Computed values

Experiment gives Ni (Fm-3m) an ordered moment of 0.62 μB (for Ni, neutron scattering). According to optB88-vdW, cubic Ni in Fm3̄m, No. 225 has a density of states within about 0.2 eV of the Fermi level of 1.679 states/eV per atom, a mean Fermi velocity of 2.818 10⁵ m/s, a spin polarisation near the Fermi level of -79.91 % and a largest spin moment on one atom of 0.618 μB.
At the DFT-PBEsol level, GeSb2Se2Te2 in Imm2 (at 0.5 GPa) shows a volume of 28 Å³/atom.
According to DFT-PBEsol, monoclinic W₂ZnCdO₈ in P2, No. 3 (biaxially strained by -1.5% in the (010) plane) has a mean electron effective mass of 1.61 m_e.
At the DFT-PBEsol level, LaYAu2Bi4 in P4mm (-1% uniaxial strain along [100]) shows a lattice constant c of 9.723 Å, a density of 11.62 g/cm³, a mean distance to the nearest neighbour of 3.100 Å, a shortest distance from Bi to its first shell of neighbours of 2.939 Å, a longest distance from Bi to its first shell of neighbours of 3.902 Å and a mean transverse strain of 0.377 %.
At the DFT-PBEsol level, tetragonal HfPbO₃ in P4mm, No. 99 (remark: doubtful: it includes the strain energy of another functional's geometry) shows a formation energy of -2.8 eV/atom.
According to DFT-PBEsol, monoclinic AgAsO₂ in C2/m, No. 12 has a mean electron effective mass of 0.59 m_e.
According to DFT-PBEsol, rhombohedral SnCuO₃ in R32, No. 155 has a density of states within about 0.2 eV of the Fermi level of 0.505 states/eV per atom, a spin polarisation near the Fermi level of -96.69 % and a largest spin moment on one atom of 0.618 μB.
Experimentally, TiO2 (anatase, I41/amd) has an electron mass of 1 m_e (approximate). According to SCAN, columbite TiO₂ (remark: doubtful) has a mean electron effective mass of 2.04 m_e.
At the PET-OMat-S (machine-learned potential) level, GaRu3C in Pm-3m (on the lattice of ZrRu3C) shows a longitudinal speed of sound in a polycrystal of 6.029 km/s, a transverse speed of sound in a polycrystal of 3.437 km/s and an elastic Debye temperature of 475.4 K.
At the DFT-PBEsol level, wurtzite AlAs in P63mc (+3.6% biaxial strain in the (10-10) plane, other dimensions held) shows an energy relative to the unstrained cell of 30.55 meV/atom and a mean in-plane stress, positive in tension of 5.444 GPa.
At the PBE+U level, triclinic VFeCo₂O₆ in P1̄, No. 2 shows a lattice constant a of 5.188 Å, a lattice constant b of 5.203 Å and a lattice constant c of 7.431 Å.
At the DFT-PBEsol level, InGaSe3 in I4/mcm shows a density of 6.033 g/cm³, a mean distance to the nearest neighbour of 2.592 Å, a lattice constant a of 6.885 Å, a lattice constant c of 9.788 Å and a mean distance from the Se site to its first shell of neighbours of 2.691 Å.
According to DFT-PBE, Pb2O3 in P21/c (+3.6% uniaxial strain along [100], other dimensions held) has a mean electron effective mass of 1.32 m_e.
In experiments on unstrained HgS (P3121), the highest zone-centre phonon is 342 cm⁻¹ (Raman and infrared spectroscopy). At the Stillinger-Weber (force field) level, hexagonal HgS in P6₃mc, No. 186 (biaxially strained by +2.25% in the (0001) plane) (remark: without LO-TO splitting) shows a highest zone-center phonon frequency of 341 cm-1.
At the DFT-PBE level, a nanosheet of CuF₂ (in-plane strain: +1.2%, biaxial) shows a net magnetic moment of 0.3 μB/atom.
At the DFT (r2SCAN) level, rhombohedral TiBi₂PbO₆ in R32, No. 155 (6 GPa) shows a hole mass (harmonic mean over directions) of 0.678 m_e.
At the DFT-PBEsol level, rhombohedral Pt₂CsTe₃ in R3̄m, No. 166 shows a formation energy of -0.6 eV/atom.
At the DFT-PBE level, orthorhombic SnCrNb in Ima2, No. 46 shows a lattice constant a of 7.851 Å, a lattice constant b of 11.92 Å and a lattice constant c of 6.896 Å.
According to DFT-PBE, CuInTe2 in C2/m (-1% biaxial strain in the (100) plane) has a density of states within about 0.2 eV of the Fermi level of 0.644 states/eV per atom, a mean Fermi velocity of 5.765 10⁵ m/s, an energy relative to the unstrained cell of 1.263 meV/atom and a mean in-plane stress, positive in tension of -0.640 GPa.
At the PET-OMat-S (machine-learned potential) level, rhombohedral TiCrCN in R3m, No. 160 (biaxially strained by +1% in the (0001) plane) (remark: not the ground state) shows a volume of 10 Å³/atom.
At the DFT-PBEsol level, hexagonal ordered Sn₀.₂₅Ge₀.₇₅ in P6₃mc, No. 186 (biaxially strained by -1% in the (0001) plane) (remark: without LO-TO splitting) shows a highest zone-center phonon frequency of 261 cm-1.
At the DFT-PBEsol level, tetragonal AlRh₂Ir in P4/mmm, No. 123 (remark: without LO-TO splitting) shows a highest zone-center phonon frequency of 320 cm-1.
At the rev-vdW-DF2 level, hexagonal BiSbTe₄ in P6̄m2, No. 187 shows a formation energy of 0.1 eV/atom.
In the lab, unstrained RuSi (P213) shows a band gap of 0.26 eV (electrical transport). According to GW (G0W0@PBE), B20 RuSi (biaxially strained by -1.5% in the (001) plane) (remark: doubtful: the step to a band edge, which was taken from another method's bands, may not hold here) has a calculated smallest direct gap of 0.514 eV.